ordered In0.25Ga0.75N (space group P3m1), under uniaxial strain of -3% in the [0001] direction, other dimensions fixed
functional: PBE+D3(BJ)
directionally averaged hole effective mass (harmonic mean): 0.472 m0

AgScSTe (space group P1), in the unit cell of AgInSTe
functional: HSE06
calculated band-gap energy: 1.99 eV

VNbN2 (space group P3m1), external pressure of 10 GPa
functional: r²SCAN
crystallographic density D_x: 6.507 g cm⁻³
average nearest-neighbor distance: 1.991 Å
average V-site bond length (4 nearest neighbors): 2.006 Å

TaTi2C2Si (space group P3m1), +4.5% shear strain between [1-100] and [11-20]
functional: PBEsol
remark: doubtful: the average over energy may be far from the value at the Fermi level itself, and can even change the other way
N(E) within ~0.4 eV of E_F: 0.326 states/eV per atom

NaMgF3 (space group Pnma), +1.5% uniaxial strain along [100]
functional: r²SCAN
electron effective mass m*: 0.55 m0

V4Zn5 (space group I4/mmm), ε_biax = -0.8% in the (001) plane
functional: LDA
calculated band-gap energy: 0.00 eV

Ba2TiSnO6 (space group Fm-3m)
functional: PBEsol
static dielectric constant κ: 31.0

wurtzite ZnO (space group P6_3mc)
functional: HSE06@PBE
calculated direct band gap: 2.525 eV
experimental value: band gap = 3.2 eV (300 K)

Ti3Co3Ge2Si (space group P-62m), -3% biaxial strain in the (0001) plane
functional: PBEsol
remark: doubtful
strain-induced change in total energy: 21.86 meV/atom

rocksalt NaH, ε_biax = +0.5% in the (001) plane
functional: PBEsol
remark: without LO-TO splitting
highest optical phonon frequency at Γ: 532 cm⁻¹
experimental value: unstrained NaH (Fm-3m): highest zone-centre phonon = 500.3 cm⁻¹ (powder, zone-centre TO phonon)

SnPtS2Se2, free-standing 2D crystal, biaxially strained in plane by +1.2%
functional: RPBE
directionally averaged hole effective mass (harmonic mean): 0.471 m0

InAlS3 (space group Cm), uniaxially strained by -2% along [010]
functional: CHGNet 0.3.0+D3(BJ) (machine-learned potential)
mean atomic volume: 20.2 Å³ per atom

monoclinic NiP2 (space group C2/c), -1.6% biaxial strain in the (100) plane
functional: HSEsol
remark: doubtful: the k-points may have missed a band edge, or a crossing of bands
calculated band-gap energy: 1.22 eV
experimental value: unstrained NiP2 (C2/c): band gap = 0.73 eV (optical absorption edge at room temperature)

TaCoNiAl (space group P4mm)
functional: PBE
mean atomic volume: 13.0 Å³ per atom

CdF2 (space group P42/mnm)
functional: PBE+D4
mean atomic volume: 16.0 Å³ per atom
experimental value: CdF2 (Fm-3m): volume = 13.03 Å³/atom (diffraction)

SnZn4O5 (space group R3m)
functional: SevenNet-0 (machine-learned potential)
mean atomic volume: 13.5 Å³ per atom

HfTi2Nb2N5 (space group R3m), uniaxially strained by -2% along [11-20]
functional: r²SCAN
c lattice constant: 38.33 Å
crystallographic density D_x: 8.517 g cm⁻³
average nearest-neighbor distance: 2.161 Å
shortest N nearest-neighbour distance: 2.112 Å
maximum first-shell N–neighbour separation r_max: 2.231 Å
average transverse strain: 0.567 %

Ta2NbSi6 (space group C222)
functional: PBEsol
electronic DOS g(E_F): 0.361 states/eV per atom

CuAlO2 (space group P4mm)
functional: PBEsol
⟨v_F⟩: 1.726 10⁵ m/s

ordered ZrS1.5Se0.5, free-standing 2D crystal
functional: PW91
calculated band-gap energy: 0.82 eV

ThPd2Ge2 (space group I4/mmm)
functional: r²SCAN
E_form: -0.85 eV/atom

CdCl2 (space group R-3m)
functional: PBE+D3(BJ)
E_form: -1.18 eV/atom
experimental value: formation enthalpy = -391.5 kJ/mol (298 K)

Y2AlVO7 (space group Cm), in the unit cell of Y2GaVO7
functional: PBE
calculated direct band gap: 2.662 eV

Pt (space group Fm-3m)
functional: PBE
mean atomic volume: 15.6 Å³ per atom
experimental value: volume = 15.09 Å³/atom (diffraction)

fcc Pd
functional: revPBE
stiffness matrix element C44: 60.35 GPa
experimental value: C44 = 71.6 GPa (fcc)

Sn3PtS8 (space group R-3m)
functional: vdW-DF
lowest optical-branch frequency at the BZ center (negative for an imaginary mode): 66.89 cm⁻¹

MoSiC2 (space group Amm2), 67% unlike-species pairs, Pm ordering
functional: PET-OMAD-S (machine-learned potential)
mean atomic volume: 11.5 Å³ per atom

Fe4Ni (space group R-3m)
functional: PBE
magnetic moment per atom: 2.22 μ_B/atom
experimental value: Fe0.8Ni0.2 (alloy): saturation moment per atom = 2.22 μB

LiCuIn2Se4 (space group I-4), ε_biax = -0.5% in the (001) plane
functional: PET-OMat-S (machine-learned potential)
mean atomic volume: 26.0 Å³ per atom

BaSrZrTiO6 (space group Pmm2), -0.75% uniaxial strain along [001]
functional: PBE
maximum first-shell Ba–neighbour separation r_max: 3.014 Å
average transverse strain: 0.158 %

SnGeS2Se2, free-standing 2D crystal
functional: PBEsol
remark: doubtful
E_vac − E_CBM: 5.69 eV

GeBi2Se2Te2 (space group R3m)
functional: PW91
E_form: -0.06 eV/atom